WC run on N4 Ta2 V1 Zr1 (space group Cmmm, No. 65), at 3 GPa (remark: doubtful) finished: maximum local spin moment = 0.088 μ_B
PBE+D3 run on ordered SnS0.5Se1.5 (space group P-3m1, No. 164) finished: calculated energy band gap = 0.7 eV
PBE run on Ag1 B2 Li1 Si2 (space group P-3m1, No. 164) finished: lattice parameter a = 3.432 Å, c lattice constant = 7.990 Å, crystal density = 3.924 g cm⁻³, average nearest-neighbor distance = 2.250 Å, smallest first-neighbour distance of silver = 2.873 Å, d_max from Ag to its first coordination shell = 2.943 Å
optB86b-vdW run on Cd1 Hg1 S1 Te1 (space group R3m, No. 160), on the lattice of HgZnSTe finished: calculated energy band gap = 0.0 eV
PW91 run on Au (space group Fm-3m) finished: atomic volume = 18 Å^3/atom [observed: volume = 16.96 Å³/atom (diffraction)]
HSE06 run on Br6 Gd1 Y1, atomically thin sheet finished: calculated energy band gap = 5.4 eV
LDA run on S1 Se1 Ta1 (space group C2, No. 5) (remark: doubtful: it includes the strain energy of another functional's geometry) finished: enthalpy of formation = -1.0 eV/atom
SevenNet-0 (machine-learned potential) run on Ge3 Ni3 Ru1 Si1 (space group Pm, No. 6), +2.4% biaxial strain in the (001) plane (remark: doubtful: it relaxed to a cell whose proportions differ from the given one's by over 8%) finished: strain energy E_s = 5.656 meV atom⁻¹, direction-averaged in-plane stress σ_ip (positive for tension) = 2.701 GPa